| formula | space group | system | method | remark | result | measured |
|---|---|---|---|---|---|---|
| Cd1 Se2 Te2 Zn3 | P4̄m2 | - | Stillinger-Weber (force field) | - | C44 29.88 GPa | - |
| anti-Ruddlesden-Popper Ca4Sb2O | I4/mmm | - | HSE06@PBE | - | calculated energy gap 1.69 eV | - |
| Mn1 Pd1 Te2 | P3̄m1 | ε_[0001] = -0.5%, uniaxial | PBEsol | - | density of states within about 0.2 eV of the Fermi energy 0.533 states/eV per atom; spin polarization near E_F 11.88 %; maximum atom-resolved spin moment 3.495 Bohr magnetons; E_strained − E_unstrained 0.102 meV per atom; longitudinal stress in uniaxial tension (+) or compression (−) -0.319 GPa | - |
| Zn2GeSiN4 | Pc | +1.5% biaxial strain in the (001) plane | PBEsol | - | calculated energy gap 2.47 eV | - |
| O8 Si1 Sn1 Zn4 | F4̄3m | - | PBEsol | - | calculated lowest direct bandgap 1.383 eV | - |
| Lu1 O3 Sc1 | P3m1 | - | MACE-MPA-0 (machine-learned potential) | - | ΔE_f -3.67 eV atom⁻¹ | - |
| CsNaI2 | P-3m1 | on the lattice of CsInI2 | PBEsol | - | calculated energy gap 3.17 eV | - |
| InScZnO4 | R3m | -2% uniaxial strain along [11-20] | PBEsol | - | average electron effective mass 0.26 m_0 | - |
| cubic VC | - | - | PBEsol | without LO-TO splitting | highest-frequency Γ mode without LO–TO splitting 567 cm⁻¹ | - |
| anti-litharge CuI | - | ε_[110] = -1%, uniaxial | PBE+D3(BJ) | - | unit-cell parameter a 4.033 Å; length of lattice vector c 6.256 Å; mass density 6.217 g/cm3; average distance from each atom to its closest neighbor 2.660 Å; d_min(I–first shell) 2.660 Å; maximum first-shell I–neighbour separation r_max 2.660 Å | unstrained CuI (F-43m): density 5.63 g/cm³ (298 K) |
| Ag2 Ni1 Sn1 | Fm3̄m | at 3 gigapascals | r2SCAN+rVV10 | - | calculated energy gap 0.00 eV | - |
| As2 O3 | - | two-dimensional (2D) nanosheet | vdW-DF2 | doubtful: it includes the strain energy of another functional's geometry | ΔE_f -0.98 eV atom⁻¹ | - |
| hexagonal-diamond Ge | P63/mmc | -1.5% uniaxial strain along [11-20] | PET-OMAD-S (machine-learned potential) | - | E_strained − E_unstrained 1.910 meV per atom; longitudinal stress in uniaxial tension (+) or compression (−) -1.782 GPa | - |
| Al1 P1 | R3̄m | - | GFN1-xTB (tight binding) | - | volume 22.8 Å³/atom | - |
| Nb1 O6 Sb1 Ti1 | P1̄ | +0.5% isotropic strain within the (001) plane | PBEsol | doubtful: the result may have an error that comes from the set-up or the analysis | average electron effective mass 1.32 m_0 | - |
| Al1 In1 O3 | C2/m | - | PBE | - | unit-cell parameter a 13.03 Å; lattice parameter b 3.196 Å; length of lattice vector c 5.978 Å; mass density 5.161 g/cm3; average distance from each atom to its closest neighbor 1.855 Å; angle between the a and c axes of the conventional cell 101.1 degrees | - |
| InGa2P3 | P63mc | - | PBE | - | G_VRH 41.34 GPa; VRH-averaged elastic modulus E 103.2 GPa; C11 126.0 GPa; C12 42.69 GPa; C13 30.63 GPa | - |
| Ga1 In1 S3 | R3c | - | PBEsol | - | C13 49.29 GPa; C33 123.1 GPa; C44 16.26 GPa; Poisson's ratio (Voigt–Reuss–Hill average) 0.366; speed of sound (longitudinal, polycrystalline) 4.951 km/s; v_t (polycrystal) 2.279 km/s | - |
| ordered MoS₀.₂₅Se₁.₇₅ | Cm | - | PBE+D3(BJ) | - | d_min(S–first shell) 2.402 Å; maximum first-shell S–neighbour separation r_max 2.409 Å | - |
| Mg3ZnO4 | R-3m | at 6 GPa | r2SCAN | - | calculated lowest direct bandgap 4.351 eV | - |
| C12 Li1 Zn1 | P6/mmm | - | PET-MAD-S 1.6 (machine-learned potential) | without LO-TO splitting | highest-frequency Γ mode without LO–TO splitting 1224 cm⁻¹ | - |
| Be2 Pt1 Ru1 | P4/mmm | at 2 gigapascals | vdW-DF-cx | - | density of states within about 0.2 eV of the Fermi energy 0.588 states/eV per atom | - |
| rock-salt CaS | - | - | PBEsol | - | volume 22.3 Å³/atom | volume 23.03 Å³/atom (diffraction) |
| AuScAg2 | Fm-3m | on the lattice of AuScZn2 | PET-MAD-S 1.6 (machine-learned potential) | - | lowest ω_opt(Γ) (< 0 if imaginary) 144.5 cm⁻¹ | - |
| Mg1 O3 Sn2 | P3m1 | same cell size and shape as MgZn₂O₃ | RPBE | - | calculated energy gap 0.00 eV | - |
| Hf3 S8 Sn1 | I4̄2m | - | PET-OMAD-S (machine-learned potential) | - | C11 167.7 GPa; C12 90.67 GPa; C13 59.46 GPa; C33 160.2 GPa; C44 -10.34 GPa | - |
| A15 Mo3Pt | Pm-3n | -1% biaxial strain in the (111) plane | EAM (force field) | - | E_strained − E_unstrained 3.707 meV per atom; mean biaxial stress (tension positive) -3.714 GPa | - |
| Hf1 S1 Se1 | - | two-dimensional (2D) nanosheet, ε_biax = +0.75% in plane | rSCAN | doubtful | electron affinity (EA) 4.93 eV | - |
| Cd3 Mg1 O8 Zn4 | P3m1 | +1% strain along [0001], no Poisson relaxation | MACE-MPA-0 (machine-learned potential) | - | E_strained − E_unstrained 0.792 meV per atom; longitudinal stress in uniaxial tension (+) or compression (−) 1.812 GPa | - |
| ZrSi5N8 | Pm | - | r2SCAN | - | calculated lowest direct bandgap 3.136 eV | - |
| Cd3ZnS4 | P-43m | - | Stillinger-Weber (force field) | - | volume 23.5 Å³/atom | - |
| ordered PbS₀.₇₅Se₀.₂₅ | Pmmm | -2.4% isotropic strain within the (001) plane | PET-OMat-S (machine-learned potential) | - | volume 27.0 Å³/atom | - |